DFT results

At the PBEsol+SOC level, triclinic As₂Cd₂CuO₈ (#2) shows a largest single-site spin moment (m_max) of 0.596 Bohr magnetons and a maximum absolute local orbital moment of 0.088 Bohr magnetons.
At the r²SCAN+rVV10 level, LiFeHf2O6 (R3) (on the lattice of LiFeTi2O6) shows a largest single-site spin moment (m_max) of 3.999 Bohr magnetons.
According to MS-PBEl, triclinic AgAlMnTe₃ (#1) has a largest single-site spin moment (m_max) of 4.335 Bohr magnetons.
According to r²SCAN+rVV10, monoclinic Cr₂I₆Pb (#12) has a largest single-site spin moment (m_max) of 3.825 Bohr magnetons.
At the PBEsol+SOC level, K2FeGeTe4 (I-42m) (-1% uniaxial strain along [001]) shows a largest single-site spin moment (m_max) of 3.223 Bohr magnetons and a maximum absolute local orbital moment of 0.095 Bohr magnetons.
At the HSE level, rhombohedral F₆KRh (#148) (external pressure of 5 GPa) shows a largest single-site spin moment (m_max) of 1.181 Bohr magnetons.
According to HISS, Eu4MgSe2Te3 (R3m) has a largest single-site spin moment (m_max) of 6.963 Bohr magnetons.
According to HSE03, monoclinic MoO₈WY₂ (#5) has a largest single-site spin moment (m_max) of 1.139 Bohr magnetons.
At the MGGAC level, tetragonal MnTe (#119) shows a largest single-site spin moment (m_max) of 4.459 Bohr magnetons. Experimentally, MnTe (hexagonal NiAs type, P63/mmc) has an ordered moment of 4.8 μB (for Mn, neutron diffraction).
At the WC level, tetragonal NbSc₂Si₂V (#115) (remark: doubtful) shows a largest single-site spin moment (m_max) of 0.057 Bohr magnetons.
According to TASK, rhombohedral H₆MnNa₃ (#148) ((11-20)-plane biaxial strain: -2.4%) has a largest single-site spin moment (m_max) of 3.687 Bohr magnetons.
According to r²SCAN+rVV10, rhombohedral Ag₃Ni₂ (#166) (remark: doubtful) has a largest single-site spin moment (m_max) of 0.740 Bohr magnetons.
According to MGGAC, trigonal BaFeO₆Ru (#149) has a largest single-site spin moment (m_max) of 2.605 Bohr magnetons.
According to GGA-PBEsol, Ti6WO12 (R-3) (remark: doubtful: two programs disagree under PBEsol) has a largest single-site spin moment (m_max) of 0.960 Bohr magnetons.
According to LAK, tetragonal CaMo₂O₄ (#141) has a largest single-site spin moment (m_max) of 2.251 Bohr magnetons.
At the DD-r²SCANH level, orthorhombic Ni₂O₈V₂Zn (#64) shows a largest single-site spin moment (m_max) of 1.741 Bohr magnetons.
According to r²SCAN+rVV10, CrTiSi3C5 (P3m1) (+0.5% biaxial strain in the (0001) plane) has a largest single-site spin moment (m_max) of 1.813 Bohr magnetons, a strain energy E_s of 0.795 meV atom⁻¹ and a ⟨σ_∥⟩ (tension positive) of 2.290 GPa.
At the mBJ level, Ni2ZrTiO6 (R3) shows a largest single-site spin moment (m_max) of 1.797 Bohr magnetons.
At the HSEsol level, cubic O₆RuScSr₂ (#225) (constrained to the Ba₂ScRuO₆ lattice) shows a largest single-site spin moment (m_max) of 1.829 Bohr magnetons. In the lab, unstrained O6RuScSr2 (P21/c) shows an ordered moment of 1.97 μB (for Ru, 3 K, neutron powder diffraction).
At the GGA-PBEsol level, tetragonal I₄MnRb₂ (#139) shows a largest single-site spin moment (m_max) of 4.349 Bohr magnetons.
According to PBEsol+D3(BJ), CuSnF6 (P-1) (-4.5% uniaxial strain along [010]) has a largest single-site spin moment (m_max) of 0.754 Bohr magnetons.
According to HSE, tetragonal BrCs₂F₅KMo (#107) ((001)-plane biaxial strain: +3%) has a largest single-site spin moment (m_max) of 1.974 Bohr magnetons, a strain energy E_s of 4.652 meV atom⁻¹ and a ⟨σ_∥⟩ (tension positive) of 0.988 GPa.
At the r²SCAN level, rhombohedral BiFeO₃ (#161) ((0001)-plane biaxial strain: -2%) shows a largest single-site spin moment (m_max) of 3.862 Bohr magnetons, a strain energy E_s of 10.18 meV atom⁻¹ and a ⟨σ_∥⟩ (tension positive) of -6.773 GPa. When unstrained BiFeO3 (R3c) is measured, the ordered moment is 3.8 μB (for Fe, approximate).
At the HSE06+D3(BJ) level, trigonal MoS₂Se₂V (#156) (external pressure of 2 GPa) shows a largest single-site spin moment (m_max) of 1.044 Bohr magnetons.
According to LDA, trigonal O₆RuSrTe (#149) (-2.4% uniaxial deformation along [0001]) has a largest single-site spin moment (m_max) of 1.398 Bohr magnetons.
According to HSE, tetragonal MnO₆SnSr₂ (#87) (constrained to the Sr₂TiSnO₆ lattice) has a largest single-site spin moment (m_max) of 2.794 Bohr magnetons.
At the r²SCAN+rVV10 level, InFeF6 (P-1) (-1.5% uniaxial strain along [11-20], other dimensions held) shows a largest single-site spin moment (m_max) of 4.183 Bohr magnetons, a strain energy E_s of 0.584 meV atom⁻¹ and an applied uniaxial stress (σ > 0 for tension) of -0.980 GPa.
According to GGA-PBEsol, rhombohedral CoF₆Sn (#148) has a largest single-site spin moment (m_max) of 2.628 Bohr magnetons.
At the r²SCAN level, orthorhombic AlMg₂Ti (#22) (remark: doubtful) shows a largest single-site spin moment (m_max) of 1.804 Bohr magnetons.
According to WC, orthorhombic Co₃CuTi₄ (#47) (under +4.5% shear between [100] and [010]) (remark: doubtful: the result may owe much to the strain of another method's geometry) has a largest single-site spin moment (m_max) of 0.699 Bohr magnetons.
At the PBEsol+SOC level, tetragonal Co₃FeGa₄ (#123) shows a largest single-site spin moment (m_max) of 2.077 Bohr magnetons and a maximum absolute local orbital moment of 0.070 Bohr magnetons.
According to r²SCAN, perovskite GdO₃Sc (-2% uniaxial deformation along [001]) has a largest single-site spin moment (m_max) of 6.913 Bohr magnetons, a strain energy E_s of 3.470 meV atom⁻¹ and an applied uniaxial stress (σ > 0 for tension) of -4.356 GPa.